With GGA-PBEsol, we obtain for tetragonal SnV (#139) a lattice parameter along the a axis of 3.167 Å, a lattice parameter c of 14.85 Å, a mass per unit volume of 7.566 g/cm³ and a ⟨dNN⟩ of 2.667 Å.

With TM, we obtain for trigonal AgTe2Y (#164) a calculated energy band gap of 0.44 eV.

Calculations on orthorhombic HfIr2Sc3 (#42) (in the HfSc3Co2 lattice) with GGA-PBEsol (remark: without LO-TO splitting) yield a highest phonon wavenumber at q = 0 (without LO–TO splitting) of 284 cm⁻¹.

With HSE, we obtain for trigonal HfVW (#156) a calculated energy band gap of 0.00 eV.

Calculations on monoclinic KLiS2Sn (#12) (at a pressure of 4 GPa) with PET-MAD-S 1.6+D3(BJ) (machine-learned potential) (remark: without LO-TO splitting) yield a highest phonon wavenumber at q = 0 (without LO–TO splitting) of 511 cm⁻¹.

Calculations on orthorhombic O4SiSn (#65) (at a pressure of 15 GPa) with r²SCAN yield a cell volume per atom of 9.4 Å³ per atom.

Calculations on tetragonal Ga3InSb4 (#121) with PET-OMAD-S+D3(BJ) (machine-learned potential) yield a G_Hill of 24.38 GPa, an E_VRH of 62.99 GPa, a second-order elastic constant C11 of 71.28 GPa, a second-order elastic constant C12 of 40.57 GPa, a second-order elastic constant C13 of 39.84 GPa and a second-order elastic constant C33 of 70.44 GPa.

With HSE, we obtain for tetragonal disodium tellurate (#139) (remark: doubtful: two programs disagree under PBEsol) a calculated Eg (direct) of 3.873 eV.

Calculations on monoclinic As2Sb2Se5Te (#8) with rVV10 yield a ΔEf of -0.13 eV per atom.

Calculations on monoclinic AlCa3Ga2NbO14Si2 (#5) (uniaxial strain ∥ [100]: -0.5%) with r²SCAN yield an εs of 20.5.

Calculations on trigonal Al4In2N3P3 (#156) with MACE-MPA-0 (machine-learned potential) yield a bulk modulus of 101 GPa.

With GGA-PBEsol, we obtain for rhombohedral Cl6PbPd (#166) (remark: doubtful) an εs of 11.2.

Calculations on orthorhombic Fe6InPb5 (#44) with r²SCAN yield a density of states within about 0.4 eV of the Fermi energy of 0.540 states/eV per atom, an electron spin polarization in an energy window around EF of -24.82 %, a max. Γ phonon freq. (computed cell) of 232.2 cm⁻¹, a max. atomic spin moment ms of 2.843 Bohr magnetons and a mixing energy relative to FeIn and FePb in the P6/mmm structure of -8.945 meV/atom.

Calculations on Heusler AlCo2Ti (#225) (+1.2% (001) biaxial strain) with EAM (force field) (remark: without LO-TO splitting) yield a highest phonon wavenumber at q = 0 (without LO–TO splitting) of 282 cm⁻¹.

With evGW@r2SCAN, we obtain for monoclinic bismuth sulfide bromide (#11) (+1.6% (100) biaxial strain) a calculated Eg (direct) of 3.094 eV. In experiments on BiSBr (Pnma), the smallest direct gap is 2.03 eV (film, photothermal deflection spectroscopy).

With HSEsol+SOC, we obtain for chalcopyrite ZnGeP2 (I-42d) (-0.5% biaxial strain in the (110) plane) (remark: without LO-TO splitting) a highest phonon wavenumber at q = 0 (without LO–TO splitting) of 414 cm⁻¹. Experiment gives unstrained ZnGeP2 (I-42d) a highest zone-centre phonon of 399 cm⁻¹ (optical phonon spectroscopy).

With GGA-PBEsol, we obtain for Li2Al2S3Se (C2) a polycrystalline transverse sound velocity of 2.853 km/s and a Debye temperature from elastic constants of 347.9 K.

With MS-PBEl, we obtain for CuMgBi (C2/m) a density of states within about 0.2 eV of the Fermi energy of 0.328 states/eV per atom.

Calculations on tetragonal Ca4Cs2KRbSb4 (#107) with DSH+SOC yield a calculated energy band gap of 2.53 eV.

Calculations on monoclinic cesium nitrite (#5) with GAM yield a polycrystalline transverse sound velocity of 1.001 km/s and a Debye temperature from elastic constants of 114.8 K.

With MACE-MPA-0 (machine-learned potential), we obtain for rhombohedral C3Nb3Ta2Ti (#146) a lowest optical-branch frequency at the BZ center (negative for an imaginary mode) of 126.2 cm⁻¹.

Calculations on Sr3Mg2Cu2As4 (P-3m1) with TASK yield a reciprocal of the direction-averaged inverse hole effective mass of 0.196 m_e.

With MACE-MPA-0 (machine-learned potential), we obtain for orthorhombic AgMoRhW (#47) a bulk modulus of 246 GPa.

Calculations on BeZn4SeTe4 (Imm2) (+1% biaxial strain in the (100) plane) with r²SCAN yield a cell volume per atom of 26.5 Å³ per atom.